DFT results

Q: What does r²SCAN give for the monoclinic Ti1 V4 W1 (20-1) surface in C2/m, no. 12?
A: The surface energy γ is 2.61 J/m2.

Task: estimate the HSE result for Zn2TeS in Cm.
Answer: calculated min. direct gap 2.16 eV

Task: estimate the r²SCAN result for monoclinic Ca2 Ni1 O6 Os1 in P2$_{1}$/c, no. 14.
Answer: site magnetic moment (max.) 1.58 μ_B, magnetic polarization J 0.00 T, unsigned degree of spin polarisation at E$_{F}$ 100 % and energy gain of the FM state over the most stable alternative spin configuration -60 meV per magnetic atom
Experiment gives Ca2 Ni1 O6 Os1 (P21/c) a saturation moment per atom of 0.048 μB (powder, 5 K, SQUID hysteresis loop to 5 T).

Task: estimate the r²SCAN result for orthorhombic Ni3 S8 Ta2 in Pbam, no. 55.
Answer: bulk elastic modulus 37 GPa

Task: estimate the the study of doping limits (r²SCAN+rVV10, against HSE06's band edges) result for In4SnSe8 in P-4.
Answer: p-type Fermi-level pinning energy above the valence-band maximum 0.55 eV and n-type Fermi-level pinning position below the conduction band edge -0.09 eV

Task: estimate the RPBE result for the tetragonal Pb2 Pt1 (100) surface in I4/mcm, no. 140.
Answer: DFT (RPBE) adsorption energy for O* 0.88 eV, DFT (RPBE) adsorption energy for C* 3.48 eV and carbon adsorption energy minus oxygen adsorption energy calculated with the RPBE functional 2.599 eV

Q: What does r²SCAN+rVV10 give for ThCr2Si2-type SrPd2Sb2 in I4/mmm?
A: The calculated E$_{gap}$ is 0.00 eV.
Experimentally, it has a band gap of 0 eV (a metal, no gap).

Q: What does r²SCAN give for interstitial Zn in MnCuAs in Pnma (remark: may include the filling of a band)?
A: The intercalation voltage for one added Zn atom is -1.33 V.

Task: estimate the r²SCAN result for the orthorhombic Ga1 Zn3 Zr2 (013) surface in Fmmm, no. 69.
Answer: surface energy γ 1.82 J/m2

Q: What does r²SCAN+rVV10 give for monoclinic Bi1 Hf2 in C2/m, no. 12?
A: The volume is 23.1 Å^3/atom.

Task: estimate the r²SCAN result for the rhombohedral C1 N4 Ti5 (10-17) surface in R-3m, no. 166.
Answer: work function Φ 2.93 eV

Task: estimate the r²SCAN result for hexagonal La$_{2}$O$_{2}$S.
Answer: magnetic moment per atom 0.00 μ_B/atom

Task: estimate the HSE result for orthorhombic Ca1 Lu2 O4 in Pnma, no. 62.
Answer: calculated min. direct gap 5.38 eV, volumetric mass density 8.11 g/cm^3 and E$_{compound}$ − E$_{competing}$ phases 45 meV/atom
When it is measured, the density is 8.09 g/cm³ (CaFe2O4 type, single crystal, X-ray diffraction).

Q: What does the study of a defect in HSE06 (with r²SCAN's lattice and size correction) give for Cl on O's site in fergusonite YNbO4 in C2/c?
A: The donor ionisation energy E$_{C}$ − E$_{D}$ calculated with HSE06 is 1.38 eV, the acceptor transition level of the defect above the valence band maximum (HSE06) is 4.11 eV and the HSE06-calculated depth ΔE of the deepest defect level from the closer of E$_{c}$ and E$_{v}$ is 1.38 eV.

Task: estimate the rev-vdW-DF2 result for Cs2AuZn2 in P3m1.
Answer: volume 40.0 Å^3/atom

Task: estimate the a hydrogen-like model (on r²SCAN+rVV10's band mass) result for interstitial H in CdZnSn2Sb4 in I-4 (remark: a hydrogen-like estimate).
Answer: deepest defect transition level, from the nearer of the VBM and CBM 0.00 eV and donor energy level below the bottom of the conduction band 0.00 eV

Task: estimate the HSE result for tetragonal Ba4 O12 Ti3 Zr1 in I4mm, no. 107.
Answer: formation enthalpy -3.27 eV per atom

Q: What does r²SCAN give for tetragonal Ni1 Si1 Th1 in I4$_{1}$md, no. 109?
A: The formation enthalpy is -0.83 eV per atom.

Q: What does HSE give for monoclinic Br17 K3 Nb6 S1 in C2/c, no. 15?
A: The calculated E$_{gap}$ is 0.82 eV.

Task: estimate the r²SCAN result for BaIrZn3 in I4mm.
Answer: volume 21.8 Å^3/atom

Q: What does r²SCAN+rVV10 give for orthorhombic La1 Pt1 Sr1 in Pnma, no. 62?
A: The bulk elastic modulus is 47 GPa.

Task: estimate the r²SCAN+U result for the tetragonal K2 Mn1 O7 V2 (001) surface in P-42$_{1}$m, no. 113.
Answer: surface energy γ 0.35 J/m2

Task: estimate the r²SCAN+rVV10 result for Sc5Se7 in P-1.
Answer: average surface energy of the equilibrium crystal shape 0.65 J/m2, percentage area of the main crystallographic form in the equilibrium habit 28 %, degree of flatness of the equilibrium particle shape 1.096, crystal elongation from the Wulff construction 1.08, sphericity (Wulff construction) 0.86 and formation energy of a 5 nm nanoparticle -1.836 eV per atom

Q: What does r²SCAN with spin-orbit coupling give for monoclinic Cd2 Hg1 Se3 in Cc, no. 9?
A: The spin-orbit split-off energy Δ$_{SO}$ (r2SCAN) is 0.306 eV, the r²SCAN spin-splitting energy ΔE at the VBM is 0.000 meV, the r2SCAN k-linear spin-splitting coefficient at the VBM is 0.09 eV Å, the Rashba contribution to the spin texture at the valence band edge (r2SCAN) is 22 % and the fraction of the valence-band-edge spin texture along a single axis (r2SCAN) is 90 %.

Q: What does r²SCANh give for monoclinic Ba1 La7 O48 Sb8 Ti8 in C2, no. 5 (remark: the magnetic order is undecided)?
A: The site magnetic moment (max.) is 0.26 μ_B and the magnetic polarization J is 0.01 T.

Task: estimate the r²SCAN result for a neutral C vacancy in HfTaC2 in R-3m (C-rich).
Answer: formation energy 1.22 eV

Task: estimate the r²SCAN+rVV10 result for Mg2PtGa in P63/mmc.
Answer: volume 17.6 Å^3/atom

Q: What does HSE06+TS (on r²SCAN+rVV10's structures) give for GeAs2Te4 in R-3m (scheme: MBD-FI, parts: layers)?
A: The HSE06+TS exfoliation energy is 17.3 meV/Å².

Q: What does r²SCAN give for AuCu3-type YSn$_{3}$ in Pm-3m, no. 221?
A: The magnetic moment per atom is 0.00 μ_B/atom.

Task: estimate the G0W0@r²SCAN (with r²SCAN's spin-orbit coupling added) result for rhombohedral La3 O6 Sn1 in R-3, no. 148.
Answer: minimum vertical band gap from one-shot GW with spin-orbit coupling 4.14 eV and calculated direct QP gap minus fundamental QP gap (G_0W_0, SOC included) 0.14 eV

Task: estimate the LDA result for orthorhombic Ge1 Ti1 in Pnma, no. 62.
Answer: elastic shear modulus 86 GPa and E-modulus 216 GPa

Task: estimate the r²SCAN result for hexagonal Co12 Na2 P7 in P-6, no. 174.
Answer: magnetic moment per atom 0.25 μ_B/atom